Crystal; Space group; System; Method; Result; experiment
CuMg26Se27; Fm-3m; -; r²SCAN; "crystallographic density Dx 4.27 g cm⁻³; ΔE vs. competing phases 30 meV atom⁻¹; crystal binding energy relative to isolated atoms 3.56 eV/atom; density of states at the Fermi energy 0.11 per eV per atom"; -
LaAg2In; Fm-3m; -; r²SCAN; V/N 23 Å3/atom; volume = 22.90 Å³/atom (diffraction)
Ti2Ta3Mo4; I4/mmm; -; r²SCAN; V/N 17 Å3/atom; -
zinc beryllium oxide ZnBeO₂; I4̄2d; -; DD-RSH-CAM with spin-orbit coupling; calculated energy by which the lowest direct gap exceeds the band gap with the DD-RSH-CAM functional 0.00 eV; -
barium zirconium telluride BaZrTe₃; Pnma; (1 0 1)-oriented surface; band alignment (HSE06, as a correction to r2SCAN+rVV10); "limiting carrier injection barrier from rutile TiO₂ (HSE06) -3.59 eV; hole barrier Φh from rutile TiO₂ at the HSE06 level -3.59 eV; HSE06 conduction band offset at the most stable surface relative to rutile TiO₂ 0.52 eV"; -
Cd₂CoTeO₆; P2₁/c; -; r2SCAN+U; calculated bandgap energy 1.5 eV; -
LaAgSi2; Cmcm; -; r²SCAN; "modulus of rigidity (G) 57 GPa; tensile modulus 143 GPa"; -
barium platinum oxide Ba₃PtO₄; I4/mmm; face: (1 1 0); r2SCAN+rVV10; "area-averaged γ of the equilibrium crystal shape (ECS) 1.02 J/m2; surface area fraction of the dominant form on the equilibrium crystal shape 45 %; equilibrium morphology flatness 1.26; degree of elongation of the equilibrium particle shape 1; particle sphericity from the Wulff construction 0.96; E_f of a 5 nm nanoparticle -2.205 eV/atom"; -